Computed values

At the r2SCAN+SOC level, LaPdP(11$\bar{2}$0) in No. 194 (slab thickness = 8.5 Å) shows an ionization potential of 3.26 eV. At the PBEsol level, K$_5$H$_3$F$_2$(010) in No. 12 (slab thickness = 7.7 Å) shows an ionization potential of 3.43 eV. According to HISS, the (110) surface of Cu2HgSiSe2Te2 in Fmm2 (5.9 Å film) (remark: doubtful: this k-mesh is coarse for a metal) has an ionization potential of 6.03 eV. According to mTASK, CoPTe(001) in No. 198 (slab thickness = 11.5 Å) has an ionization potential of 4.64 eV. At the HSEsol level, an ultrathin sheet of 3R-tungsten(IV) sulfide in No. 160 (3L) (remark: doubtful) shows an ionization potential of 5.64 eV. Measurements on WS2 (R3m) find an ionisation energy of 5.74 eV (film, 1 layer). According to PBEsol, the (11-20) surface of Cu2FeAlO4 in P-3m1 (4.2 Å film) (remark: doubtful) has an ionization potential of 4.29 eV. At the HSE06 level, RbAu$_2$PSe$_4$(010) in No. 23 (slab thickness = 16.0 Å) shows an ionization potential of 5.77 eV. According to LDA, a (0001) slab of magnesium zirconium trioxide (MgZrO$_3$) in No. 148 (slab thickness = 9.4 Å) has an ionization potential of 5.73 eV. According to r2SCAN+rVV10, the (100) surface of MgTiO3 in P-1 (10.0 Å film) has an ionization potential of 5.85 eV. At the HISS+SOC level, Cs$_4$ZnAs$_2$(11$\bar{2}$0) in No. 166 (slab thickness = 12.3 Å) shows an ionization potential of 2.58 eV. At the r2SCAN level, the (001) surface of Rb3AuSn4 in Pmmn (13.1 Å film) shows an ionization potential of 3.06 eV. At the PBEsol level, SrNiH$_6$(11$\bar{2}$0) in No. 166 (slab thickness = 9.3 Å) shows an ionization potential of 5.35 eV.